DFT results

At the DFT (PBEsol) level, the (100) surface of Hf2Zr2AuCu (C2/m) (22.5 Å film) shows a near-Fermi-level density of states (DOS, window half-width ≈ 0.2 eV) of 0.957 states/eV per atom.
According to DFT (PBE), ordered GaTe₀.₅Se₀.₅ (R3m, #160) has a theoretical Eg^dir of 0.296 eV. As measured, GaTe0.5Se0.5 (alloy, monoclinic, C2/m) has a band gap of 1.8 eV (nanostructure, photoluminescence).
At the DFT (PBEsol) level, a N-for-O substitution (next to 4 Zn) in ordered Cd₀.₅Zn₀.₅O (P3m1, #156) (1-in-16 replacement) (remark: doubtful: the moment doesn't fit the electron count, so bands are partly filled on this k-mesh) shows a total magnetization of the cell of 0.810 μ_B and a largest local magnetic moment (spin contribution) of 0.243 μ_B.
At the r2SCAN meta-GGA level, Al₄CuIr (R3̄m, #166) shows a near-Fermi-level density of states (DOS, window half-width ≈ 0.4 eV) of 0.343 states/eV per atom.
According to DFT (PBEsol), the (0001) surface of C40 vanadium disilicide (6.4 Å thick film) has a net magnetic moment μ of 0.3 μ_B/atom.
At the PET-OMat-S+D3(BJ) (machine-learned potential) level, a neutral S-on-W antisite in WMoS4 (R3m) (24-atom cell, from the pure elements) shows a formation energy E_f of 6.0 eV.
At the PW91 level, HgO₈SSeZn (Pm, #6) (remark: doubtful: the cell and its end members may not have kept one structure) shows a ΔH_mix relative to HgZnSe₂O₈ (Pm) and HgZnS₂O₈ (Pm) of -5.561 meV per atom.
According to DFT (PBEsol), the (0001) surface of gadolinium oxide (R3̄c, #167) (5.0 Å thick film) has an ionization potential of 3.2 eV.